SCAN run on trigonal ordered AlP0.25As0.375Sb0.375 in P3m1, No. 156 (remark: doubtful: it includes the strain energy of another functional's geometry) finished: formation energy = -0.42 eV/atom
r2SCAN run on orthorhombic ZrSi in Cmmm, No. 65 finished: formation energy = -0.56 eV/atom; vs lab value: ZrSi (orthorhombic): formation enthalpy = -35.4 kcal/mol
PBE+D4 run on GaTe, 2D sheet finished: formation energy = -0.21 eV/atom
PW91 run on tetragonal SnZrPb2O6 in I4mm, No. 107 (remark: doubtful: it includes the strain energy of another functional's geometry) finished: formation energy = -1.95 eV/atom
PBEsol run on orthorhombic Ni2PtMn in Pmmm, No. 47 (remark: not the ground state) finished: formation energy = -0.08 eV/atom
r2SCAN run on rhombohedral Ag2Cl3 in R-3c, No. 167 finished: formation energy = -0.58 eV/atom
MACE-MPA-0 (machine-learned potential) run on cubic PtVSi in F-43m, No. 216 finished: formation energy = -0.46 eV/atom
PET-OMat-S (machine-learned potential) run on hexagonal VBaS3 in P63/mmc, No. 194 finished: formation energy = -1.37 eV/atom
SevenNet-0 (machine-learned potential) run on InAgO in P-42m finished: formation energy = -0.36 eV/atom
MACE-MPA-0 (machine-learned potential) run on cubic TlCsCl3 in Fm-3m, No. 225 finished: formation energy = -1.45 eV/atom
AM05 run on cubic TiCo in Pm-3m, No. 221 (remark: not the ground state) finished: formation energy = -0.38 eV/atom; vs lab value: formation enthalpy = -82.6 kJ/mol (298 K, direct synthesis calorimetry)
PBEsol run on Co2NiAg in R3m finished: formation energy = 0.22 eV/atom